DFT results

r2SCAN predicts that TaPd15Sn4 (P4/mmm) has a heat of formation of -0.50 eV per atom.

r²SCAN+rVV10 predicts that C19H14IN (P-1) has a heat of formation of 0.03 eV per atom.

r2SCAN predicts that Ba3AlO4F (Pnma) has a heat of formation of -3.29 eV per atom.

r2SCAN predicts that Sc4ZrAl2 (R-3m) has a heat of formation of -0.26 eV per atom.

r2SCAN predicts that Ca2Mg3Au2In (Cm) has a heat of formation of -0.58 eV per atom.

In experiments on KMoF6 (P-4c2), the formation enthalpy is -2075 kJ/mol (298 K, alkaline hypochlorite hydrolysis calorimetry). r²SCAN+U gives KMoF6 (Immm) a heat of formation of -2.83 eV per atom.

r2SCAN gives CaHf3N4 (P63/mmc) a heat of formation of -1.85 eV per atom.

r²SCAN+rVV10 predicts that HgCdSnSe4 (I-4) has a heat of formation of -0.46 eV per atom.

r²SCAN+U+rVV10 predicts that Cs2GaTiBr6 (Immm) has a heat of formation of -1.55 eV per atom.

r2SCAN predicts that ZrVAl (Imma) has a heat of formation of -0.35 eV per atom.

r2SCAN gives TlBi(CO3)2 (C2/c) a heat of formation of -1.36 eV per atom.

r2SCAN predicts that MgPd5Ga (P4/mmm) has a heat of formation of -0.48 eV per atom.

r²SCAN+U gives PbMoP2O8 (C2/c) a heat of formation of -2.28 eV per atom.

r2SCAN predicts that MgIrSn (Pnma) has a heat of formation of -0.41 eV per atom.

r²SCAN+U predicts that Mg6ZnVO8 (P4/mmm) has a heat of formation of -2.74 eV per atom.

r2SCAN predicts that VNiIr (Cm) has a heat of formation of -0.39 eV per atom.

r²SCAN+rVV10 gives CrP2S6 (R3) a heat of formation of -0.41 eV per atom.

r2SCAN gives Pt3Ge (Cmcm) a heat of formation of -0.24 eV per atom.

r²SCAN+rVV10 gives C12H12CoO6 (P21/c) a heat of formation of -0.46 eV per atom.

r²SCAN+rVV10 gives Sr2Ni (Pnma) a heat of formation of 0.02 eV per atom.

r2SCAN gives CrRh2Au (P4/mmm) a heat of formation of -0.05 eV per atom.

r²SCAN+rVV10 gives C2H5ClN4 (P21/c) a heat of formation of -0.12 eV per atom.

r²SCAN+rVV10 predicts that NbHSeS (R3m) has a heat of formation of -0.94 eV per atom.

r2SCAN predicts that CrNpOSe2 (C2/m) has a heat of formation of -1.99 eV per atom.